Calculated properties

Compound, Symmetry, Case, Functional, Result, observed
K3SF, Pm-3m, -, HSE06@PBE, calculated minimum direct band gap 3.491 eV, -
coesite (SiO2), C2/c, -, DD-RSH-CAM, calculated minimum direct band gap 10.64 eV; median photon energy of the optical transitions 18.62 eV, "SiO2 (P42/mnm): optical gap 8.75 eV (single crystal, 290 K, optical absorption threshold)"
H4NI, P4/nmm, -, HSE06+D3(BJ), calculated minimum direct band gap 4.846 eV, -
antimony selenoiodide, P6₃mc, -, DSH, calculated minimum direct band gap 1.835 eV, -
cubic antiperovskite Ca₃GeO, -, -, mTASK, calculated minimum direct band gap 0.824 eV, "Ca3GeO (Imma): optical gap 0.8 eV (from a Tauc plot for a direct gap, at room temperature, by diffuse reflectance, on a pressed powder)"
Cl, C2/m, -, DD-PBE0, calculated minimum direct band gap 4.614 eV, -
Kr, P63/mmc, -, r²SCAN+D3(BJ), calculated minimum direct band gap 8.045 eV, "Kr (solid, Fm-3m): band gap 11.7 eV (from Wannier series limit, n=2 and 3 lines, optical exciton series)"
COSe, R3m, -, rSCAN, calculated minimum direct band gap 4.665 eV, -
chlorothiazide form I (C₇H₆ClN₃O₄S₂), -, under biaxial strain of +1.5% in the (001) plane, DD-r²SCANH, calculated minimum direct band gap 6.285 eV, -
dolomite CaMgC2O6, R-3, +0.8% uniaxial strain along [11-20], GW (G₀W₀@r²SCAN), calculated minimum direct band gap 9.345 eV, -
Nb₂Rb₃S₁₁, C2/c, -, DSH, calculated minimum direct band gap 3.180 eV, -
coronene, P2₁/c, under an applied pressure of 3 GPa, HISS, calculated minimum direct band gap 3.100 eV, "C24H12 (P21/c): optical gap 2.8 eV (film, 100 nm, electron energy-loss spectroscopy)"
C₆H₁₀N₄O, P1̄, under an applied pressure of 0.5 GPa, vdW-DF-cx, calculated minimum direct band gap 3.959 eV, -
C6H8FNS2, P41, -, DFT (LDA), calculated minimum direct band gap 3.383 eV, -
Ga6AsP5, C222, -0.8% uniaxial strain along [010], hybrid DFT (HSE06), calculated minimum direct band gap 2.168 eV, -
indium sulfide, R3̄c, +0.75% [0001] uniaxial strain, hybrid DFT (HSE06), "calculated minimum direct band gap 1.677 eV; hole eff. mass (directional harmonic avg.) 0.657 m_0; strain-induced change in total energy 0.320 meV per atom; uniaxial stress (+ tensile, − compressive) 0.690 GPa", "unstrained In2S3 (β, I41/amd): smallest direct gap 2.03 eV (300 K, optical)"